Calculated properties

compound  symmetry  expt.  functional  volume per atom [A^3/atom]
Ba2PtGa  R3m  -  r2SCAN meta-GGA  38.7
Ba3Cu2Te  P3m1  -  r2SCAN meta-GGA  39.1
SrZnGe2O6  Cm  -  HSE06 hybrid DFT  12.8
ordered GeTe0.5Se0.5  P2_1/m  -  r2SCAN+rVV10  26.3
SmMn3Sb3  Cmcm  -  r2SCAN meta-GGA  27.5
TlSbS2  C2/c  TlSbS2 (P-1): volume 26.66 Å³/atom (diffraction)  r2SCAN+rVV10  27.2
Fr2PoO3  P21/c  -  r2SCAN meta-GGA  27.0
half-Heusler MgNiBi  -  -  r2SCAN meta-GGA  19.9
LiCdVO4  Pc  -  r2SCAN meta-GGA  14.3
Pa14Ni8Cu42Al  P-6  -  r2SCAN meta-GGA  14.8
RbLiHfSe3  Cmcm  -  r2SCAN+rVV10  25.1
CsK2AuO2  Pnnm  CsK2AuO2 (Pnma): volume 23.91 Å³/atom (diffraction)  r2SCAN meta-GGA  24.6
SmBiO2S  P3m1  -  r2SCAN meta-GGA  18.2
Li2Pt2H3  Cmmm  -  r2SCAN meta-GGA  9.1
KHgScS3  P2_1/m  -  r2SCAN+rVV10  24.6
ScOI  R-3m  -  r2SCAN+D4  20.6
SnTa2MoS6  P-6m2  -  DFT-LDA  18.4
LaCoBeSi2  I-4m2  -  r2SCAN meta-GGA  16.1
orthorhombic perovskite ScAlO3  -  volume 9.30 Å³/atom (283 K, diffraction)  r2SCAN meta-GGA  9.3
Hg2SeO2F2  P2/c  -  r2SCAN+D4  17.7
LaLuO2Te  P4/nmm  -  r2SCAN+rVV10  19.9
TiTa2S6  P-31m  -  r2SCAN+rVV10  19.4
LiYO2  P-4n2  LiYO2 (P21/c): volume 12.87 Å³/atom (diffraction)  r2SCAN meta-GGA  12.2
TaTc6Ga  P-6m2  -  r2SCAN meta-GGA  14.7